* P4S5 (tetraphosphorus pentasulfide) (space group P212121, No. 19): diffusion Monte Carlo on cohesion (with LDA's fixed nodes, against r2SCAN+rVV10) correction by diffusion Monte Carlo to the cohesive energy -0.19 eV per atom
* K2Se8Ti5 (space group P2/m, No. 10): r2SCAN calculated band gap 0.00 eV
* Ge3Ti (space group C2/c, No. 15): r2SCAN formation energy -0.24 eV/atom
* Al4B4MgO16V3 (space group Pm, No. 6): r2SCAN+U formation energy -2.86 eV/atom
* Ag2As4SiZn3 (space group Pmma, No. 51): r2SCAN+rVV10 density 6.11 g/cm³, energy above competing phases 71 meV/atom, cohesive energy 2.96 eV/atom, states at Fermi level 0.18 per eV per atom
* Au2IrO3 (space group Pm, No. 6): r2SCAN volume 14.4 Å³/atom
* Ag2Se5Ta2 (space group P21/c, No. 14): r2SCAN+rVV10 volume 22.5 Å³/atom
* La3O4 (space group P-3m1, No. 164): r2SCAN density 6.19 g/cm³, cohesive energy 6.79 eV/atom
* W2Si5 (space group I4/mmm), no spin: r2SCAN volume 14.0 Å³/atom
* beta-tin(II) sulfide (space group Cmcm, No. 63): HSE06 calculated least direct gap 1.11 eV; vs measured: SnS (orthorhombic layered Pmcn, Pnma): smallest direct gap 1.29 eV (300 K, polarised photoluminescence)
* orthorhombic dimanganese boride, (0 1 3) facet: r2SCAN work function 4.58 eV
* ZnAlN (space group P3m1): r2SCAN formation energy -1.03 eV/atom
* AsHgNa (space group P-62m, No. 189): r2SCAN+rVV10 volume 22.2 Å³/atom
* BeAl2Sn2N4 (space group R-3m): r2SCAN+rVV10 volume 14.3 Å³/atom
* half-Heusler MgNiSb (space group F-43m, No. 216): r2SCAN bulk modulus 93 GPa
* KCO3 (potassium peroxodicarbonate) (space group P21212, No. 18): HSE06 calculated least direct gap 6.85 eV